DFT results

Compound; Symmetry; System; Theory; Calculated E_gap [eV]; experimental value
Cs2HfF6; P-3m1, No. 164; same cell size and shape as Fr2HfF6; r2SCAN; 8.06; -
Cu3AlNi2; P3m1, No. 156; -; HISS; 0.00; -
CsOsF6; R-3m; +1.2% shear strain between [1-100] and [11-20]; HSE06; 3.70; -
CdAlSiN3; P21; -; GW (G₀W₀@HSE06); 3.78; -
TaRu3Ga2; P4/mmm, No. 123; -; r2SCAN+SOC; 0.00; -
Mg2ZnCdSe4; Cm; +1% biaxial strain in the (010) plane; GLLB-SC; 2.91; -
Mg2Cd3Se5; R3m; -; HSE06; 2.07; -
CaPdN; P4/mmm, No. 123; -; rev-vdW-DF2; 0.00; -
HgZnSe2; I-42d, No. 122; -; r2SCAN+SOC; 0.37; -
KInCl2; R-3m, No. 166; -; HSE06; 2.08; -
RbYS2; R-3m, No. 166; -; PBE0-1/3; 4.60; RbYS2 (R-3m): band gap 4.04 eV (doped, band edge in photoluminescence excitation)
Sr2Ca2Ru4SiGe3; I4mm; +0.8% biaxial strain in the (001) plane; MS-B86bl; 0.00; -
Mo2CuC; P63/mmc, No. 194; same cell size and shape as Nb2CuC; HSE06; 0.00; -
Rb2AcYTeS3; Pm, No. 6; -; DD-RSH-CAM; 3.48; -
Cu2GeSSe2; Cmc21; -1.2% biaxial strain in the (010) plane; HSE06; 1.23; -
IrInS; Pmn21; -; DD-PBE0; 0.63; -